Calculated properties

Q: What does PBE0 give for CuBr (space group P63/mmc)?
A: The calculated VBM–CBM gap is 2.44 eV.
Experiment gives CuBr (F-43m) a band gap of 3.0 eV (approximate).

Task: estimate the GW (G0W0 from PBE) result for cubic cesium cadmium trichloride (space group Pm-3m) (+3% (001) biaxial strain).
Answer: calculated VBM–CBM gap 3.57 eV
As measured, unstrained CsCdCl3 (P63/mmc) has an optical gap of 4.75 eV (optical absorption).

Task: estimate the PBE0@PBE result for rock-salt baria (under 4 GPa pressure).
Answer: calculated VBM–CBM gap 4.14 eV
Experiment gives BaO (Fm-3m) at ambient pressure a band gap of 4.2 eV (single crystal).

Q: What does PBE+D3(BJ) give for ZrHf2Se3Te3 (space group Cm)?
A: The calculated VBM–CBM gap is 0.00 eV.

Q: What does GGA-PBE give for Ti4CaSrBa2O12 (space group I4/mmm) (-1% (110) biaxial strain)?
A: The calculated VBM–CBM gap is 1.84 eV.

Q: What does GGA-PBE give for MoVN2 (space group P-6m2) ((0001) plane strained biaxially by +2%, remaining dimensions unchanged)?
A: The calculated VBM–CBM gap is 0.00 eV.

Task: estimate the GGA-PBEsol result for SiGe (space group Cm).
Answer: calculated VBM–CBM gap 0.41 eV
Experimentally, Si0.5Ge0.5 (alloy, amorphous) has an optical gap of 1.43 eV (film, hydrogenated a-Si,Ge:H, about 50 at.% Ge, magnetron sputtered, Tauc plot).

Q: What does GGA-PBEsol give for V10Sn3Si3 (space group P-62m) (on the lattice of V10Ge3Si3)?
A: The calculated VBM–CBM gap is 0.00 eV.

Task: estimate the GGA-PBE result for a sheet of CoNiO4 (+1% uniaxial strain along a shortest lattice vector).
Answer: calculated VBM–CBM gap 0.00 eV

Task: estimate the rSCAN result for Pt2Ru2GeSi3 (space group Pm).
Answer: calculated VBM–CBM gap 0.00 eV

Task: estimate the WC result for AuO2 (space group Fd-3m) (on the lattice of CuO2).
Answer: calculated VBM–CBM gap 0.00 eV

Task: estimate the PBE0@PBE result for Ga3AlP4 (space group Pmm2) (+3.38% shear strain between [100] and [010]).
Answer: calculated VBM–CBM gap 2.70 eV

Task: estimate the vdW-DF-cx result for TiHf3O8 (space group I-42m).
Answer: calculated VBM–CBM gap 3.37 eV

Task: estimate the r²SCAN result for Ti2CaSr2O7 (space group I4mm) (-0.75% uniaxial deformation along [001]).
Answer: calculated VBM–CBM gap 2.24 eV

Task: estimate the PBE0 result for PbSnSe2 (space group P4/nmm) (remark: doubtful: the step to a band edge, which was taken from another method's bands, may not hold here).
Answer: calculated VBM–CBM gap 0.38 eV

Task: estimate the PBE+D3(BJ) result for ReHfS2Se2 (space group P-6m2) ((0001) plane strained biaxially by +2.4%, remaining dimensions unchanged).
Answer: calculated VBM–CBM gap 0.00 eV

Q: What does B3PW91 give for Cd2Hg2S3Se (space group P3m1)?
A: The calculated VBM–CBM gap is 0.86 eV.

Q: What does r²SCAN give for Chevrel-phase Mo6BaS8 (-1.5% (0001) biaxial strain)?
A: The calculated VBM–CBM gap is 0.00 eV.

Task: estimate the r²SCAN result for AlInCu2O4 (space group R-3m).
Answer: calculated VBM–CBM gap 1.08 eV

Task: estimate the GGA-PBEsol result for chromium(III) tantalate (CrTaO4) (space group Cmcm).
Answer: calculated VBM–CBM gap 1.18 eV
In experiments on CrTaO4 (alloy, P42/mnm), the band gap is 2.82 eV (UV-vis diffuse reflectance).

Q: What does r2SCANh give for cubic barium titanium oxide (space group Pm-3m) (under uniaxial strain of +2% in the [111] direction, other dimensions fixed)?
A: The calculated VBM–CBM gap is 2.73 eV.
In experiments on unstrained BaTiO3 (Pm-3m), the band gap is 3.41 eV (thermal gap from high-temperature equilibrium conductivity (above 600 C), conductivity minimum vs PO2).

Q: What does HSE give for PtTiSSe3 (space group P3m1)?
A: The calculated VBM–CBM gap is 0.00 eV.

Q: What does HSE06@PBE give for CdPbSSe (space group P3m1)?
A: The calculated VBM–CBM gap is 1.56 eV.

Q: What does revPBE give for Sn2Ag3Ni3 (space group Pm)?
A: The calculated VBM–CBM gap is 0.00 eV.